Computed values

Task: estimate the RPBE result for a 2D sheet of hexagonal SSeZr in #186 (1 monolayer).
Answer: computed direct gap E_g,dir 1.198 eV

Q: What does PBE0@PBE give for trigonal AlGa5N6(10-10) surface in #157 (film thickness 14.4 Å)?
A: The computed direct gap E_g,dir is 3.899 eV.

Task: estimate the PBE0@PBE result for 3R-WS2 in R3m.
Answer: computed direct gap E_g,dir 3.095 eV
As measured, it has a smallest direct gap of 2.06 eV (3R, 77 K, A exciton transition energy, exciton binding not added).

Q: What does PBEsol+D3 give for tetragonal MgS5Zn4 in #82?
A: The computed direct gap E_g,dir is 2.564 eV.

Q: What does PBEsol give for the (010) surface of Sb4AsPS4 in Cm (7.9 Å film)?
A: The computed direct gap E_g,dir is 0.432 eV.

Q: What does HSE06@PBE give for a sheet of Ga2TeSe in P63mc (2 layers)?
A: The computed direct gap E_g,dir is 1.653 eV.
When GaTe0.5Se0.5 (alloy, monoclinic, C2/m) is measured, the band gap is 1.8 eV (nanostructure, photoluminescence).

Task: estimate the HSE06@PBE result for the (11-20) surface of Li3Sb in P63/mmc (9.1 Å film).
Answer: computed direct gap E_g,dir 1.216 eV
Experiment gives Li3Sb (Fm-3m) a smallest direct gap of 3.1 eV (film, optical).

Task: estimate the HSE06 result for rhombohedral AlAs2Ga(11-20) surface in #160 (film thickness 6.0 Å).
Answer: computed direct gap E_g,dir 1.082 eV

Q: What does PBEsol give for orthorhombic GeO4Si(010) surface in #65 (film thickness 6.2 Å)?
A: The computed direct gap E_g,dir is 2.170 eV.

Task: estimate the HSE03 result for AlN in F-43m.
Answer: computed direct gap E_g,dir 5.041 eV
In the lab, AlN (F-43m) shows a smallest direct gap of 5.93 eV (film, spectroscopic ellipsometry).

Q: What does PBEsol give for monoclinic Al2GaInSb4 in #8?
A: The computed direct gap E_g,dir is 0.375 eV.

Task: estimate the RPBE result for the (100) surface of InGaN2 in Pmn21 (6.7 Å film).
Answer: computed direct gap E_g,dir 1.138 eV
Experimentally, In0.5Ga0.5N (alloy, wurtzite, P63mc) has a band gap of 1.75 eV (film, 295 K, optical absorption).

Task: estimate the PBEsol result for orthorhombic Al2Ga2InP5(100) surface in #44 (film thickness 7.8 Å).
Answer: computed direct gap E_g,dir 1.543 eV

Task: estimate the HSE06@PBE result for the (100) surface of LaSi2TaO8 in I-4m2 (6.9 Å film).
Answer: computed direct gap E_g,dir 5.218 eV

Q: What does PBE0@PBE give for Sn2SeS3 in P-3m1?
A: The computed direct gap E_g,dir is 2.634 eV.

Task: estimate the revPBE result for the (11-20) surface of B2NP in R3m (7.3 Å film).
Answer: computed direct gap E_g,dir 0.882 eV

Q: What does PBE0@PBE give for WZ aluminum arsenide?
A: The computed direct gap E_g,dir is 3.083 eV.
As measured, AlAs (cubic, F-43m) has a smallest direct gap of 2.95 eV.

Task: estimate the LDA result for zinc-blende aluminum antimonide.
Answer: computed direct gap E_g,dir 1.272 eV
When it is measured, the smallest direct gap is 2.22 eV.

Task: estimate the HSE06 result for orthorhombic CdPbS2(100) surface in #31 (film thickness 5.8 Å).
Answer: computed direct gap E_g,dir 1.445 eV

Q: What does revPBE give for trigonal Mg3O4Zn(11-20) surface in #156 (film thickness 4.8 Å)?
A: The computed direct gap E_g,dir is 2.570 eV.

Task: estimate the PBE result for monoclinic hafnium dioxide(010) surface (film thickness 10.3 Å).
Answer: computed direct gap E_g,dir 1.764 eV
Experimentally, bulk HfO2 (monoclinic, P21/c) has a smallest direct gap of 5.61 eV (powder, 300 K, diffuse reflectance).

Task: estimate the r2SCAN+D3(BJ) result for a sheet of B4N3P in R-3m (2 layers).
Answer: computed direct gap E_g,dir 3.619 eV

Task: estimate the LAK result for orthorhombic AlAs2Ga2Sb(010) surface in #44 (film thickness 6.2 Å).
Answer: computed direct gap E_g,dir 0.822 eV

Task: estimate the PBEsol result for monoclinic wolframite scandium niobate(001) surface (film thickness 10.1 Å).
Answer: computed direct gap E_g,dir 3.054 eV
Measurements on ScNbO4 (P2/c) find an optical gap of 4.8 eV (from a fit with excitons, not a Tauc plot, at room temperature, by diffuse reflectance, on a powder).